Formula; Space group; Case; Method; Atomic volume [Å^3/atom]; experiment
BaAg₂TlSe₄; I4̄2m, No. 121; -; r2SCAN meta-GGA; 27.8; -
Sn₃Se₄; C2/m, No. 12; ε_biax = -2% in the (001) plane; DFT (PBEsol); 26.8; -
T-yttrium niobate; -; -; DFT (PBEsol); 12.0; YNbO4 (C2/c): volume = 12.22 Å³/atom (diffraction)
Hf₃GeO; Cmcm, No. 63; -; r2SCAN meta-GGA; 16.0; -
CaIn₂CdCl₆; R3, No. 146; -; AM05; 28.7; -
Ag₂HgPbS₂Te₂; Aem2, No. 39; -; MS0; 29.4; -
VCr₂InB₄; Pmmm, No. 47; -; HSE06 hybrid DFT; 9.4; -
PtAgRu₆; P4/mmm, No. 123; -; HSE06 hybrid DFT; 13.9; -
Sc₄La₄Sb₃As; Amm2, No. 38; -; MACE-MPA-0 (machine-learned potential); 26.4; -
zinc-blende indium(III) nitride; -; at 5 GPa; r2SCAN meta-GGA; 15.1; InN (P63mc) at ambient pressure: volume = 15.39 Å³/atom (diffraction)
Ag₂CuPO₄; P1, No. 1; uniaxial strain ε = +1.6% along [001]; HSE06 hybrid DFT; 13.4; -
Sc₂InAuSe₄; P2/m, No. 10; -; DFT (PBEsol); 22.7; -